Crystal, Symmetry, Case, expt., Theory, Remark, Result
WSbO5, #2, -, -, r2SCAN+rVV10, -, volume per atom 11.5 Å³/atom
Cr2NbO6, P63/mcm, -, -, r2SCAN+U, -, maximum magnetic moment on an individual atom 1.97 μ_B; magnetic polarization J 0.00 T; magnetic energy difference ΔE = E_other − EFM (lowest-energy other order) -130 meV per magnetic atom
BNO4(110) surface, #57, -, -, r2SCAN+rVV10, -, surface energy γ 0.17 J/m2
potassium ferrite, #146, -, "KFeO2 (Pbca): formation enthalpy = -691 kJ/mol (298 K, thermochemical tables)", HSE, -, E_f -1.71 eV per atom
NiMgLa2O5, #11, -, -, r2SCAN+U, -, calculated E_gap 2.91 eV
C16TeS2, P1, -, -, HSE, -, calculated lowest direct bandgap 0.07 eV
V3Nd2O10, #139, -, -, r²SCAN, 4f moments left out; the magnetic order is undecided, maximum magnetic moment on an individual atom 0.48 μ_B; magnetic polarization J 0.04 T; abs(P(EF)) 80 %; magnetic energy difference ΔE = E_other − EFM (lowest-energy other order) 1 meV per magnetic atom
Mn4Zn3Ga, Im-3m, (211) surface, -, r²SCAN, -, surface energy γ 1.52 J/m2
Sc2BiSe5, #12, -, -, r2SCAN+rVV10, -, calculated lowest direct bandgap 0.72 eV
WAl2O6, #60, -, -, r2SCAN+U, -, magnetic moment 0.00 Bohr magnetons per atom
MoCuF5, #2, -, -, r2SCAN+U, -, magnetic moment 0.00 Bohr magnetons per atom
Cr5C2Se, #65, -, -, r²SCAN, -, E_f -0.06 eV per atom
α-tin monoxide, -, -, density = 6.45 g/cm³ (tP4), r2SCAN+U+rVV10, -, D_calc 6.52 g/cm³; D(EF) 0.019 per eV per atom
calcium scandate, #62, -, -, "r2SCAN, harmonic", -, "min ω_opt(Γ) (r2SCAN, < 0 if imaginary) 106 cm^-1; r2SCAN maximum zone-center phonon frequency without the nonanalytic correction 693 cm^-1; lowest cell-doubling phonon frequency (r2SCAN, negative if imaginary) 66 cm^-1; softest unstable phonon frequency calculated with the r2SCAN functional (negative, or 0 if there is none) 0 cm^-1; max. phonon freq. (r2SCAN) 716 cm^-1; centre of gravity of the r²SCAN vibrational density of states 349 cm^-1"
YFe2GeC, Cmcm, "double counting: fixed, bands: pbesol, kelvin: 600", -, PBEsol+DMFT at 600 K with a fixed double counting, -, "DMFT magnetic-ion character of the band-edge states (lesser of the two edge values, 0 if there is no gap or a broad band defines it) 0.00 %"
MoAl3O6, #148, -, -, r²SCAN, -, maximum magnetic moment on an individual atom 0.95 μ_B; magnetic polarization J 0.00 T; magnetic energy difference ΔE = E_other − EFM (lowest-energy other order) -66.4 meV per magnetic atom
trititanium pentoxide, #9, -, Ti3O5 (C2/m): formation enthalpy = -2459.4 kJ/mol (298 K), r2SCAN+U, -, E_f -3.22 eV per atom
lithium iron arsenate, #7, -, -, r2SCAN+U, -, volume per atom 13.4 Å³/atom
Fe4LuP2, #136, spin-restricted, -, r²SCAN, -, D_calc 9.09 g/cm³; energy of cohesion 4.67 eV per atom; D(EF) 1.202 per eV per atom
Al3YSe6, #1, -, -, r2SCAN+rVV10, -, volume per atom 26.0 Å³/atom
Fe2SiO3Se, P21/c, -, -, r2SCAN+rVV10, -, E_f -1.74 eV per atom
AlSbO4, P2/c, no spin, -, r2SCAN+rVV10, -, D_calc 5.93 g/cm³; energy of cohesion 5.37 eV per atom
TiSc2SrS6, #19, -, -, r2SCAN+rVV10, -, magnetic moment 0.00 Bohr magnetons per atom
Fe5Ni5Si6, Amm2, -, -, r²SCAN, -, D_calc 6.84 g/cm³; formation energy with respect to competing phases 25 meV/atom; energy of cohesion 5.03 eV per atom; D(EF) 0.31 per eV per atom
V5Ni3Te8, #6, -, -, r2SCAN+rVV10, -, volume per atom 22.5 Å³/atom
MnFeB, Cmcm, -, -, r²SCAN, -, volume per atom 9.8 Å³/atom
La2Sr3As4, #166, -, -, r²SCAN, -, E_f -1.45 eV per atom
Co3Fe8O16H2, #8, -, -, r2SCAN+U, -, E_f -1.52 eV per atom
NiCo3Sb4, #164, -, -, r²SCAN, -, maximum magnetic moment on an individual atom 0.67 μ_B; magnetic polarization J 0.00 T; abs(P(EF)) 0.00 %; magnetic energy difference ΔE = E_other − EFM (lowest-energy other order) -8 meV per magnetic atom
D88 pentatitanium trisilicide, -, -, "band gap = 0 eV (metallic, no gap)", r²SCAN, -, calculated E_gap 0.00 eV
Cs3SrPtBi, Pmn21, (010) surface, -, r²SCAN, -, surface energy γ 0.20 J/m2
Fe2Mn(011) surface, #63, -, -, r²SCAN, -, surface energy γ 2.20 J/m2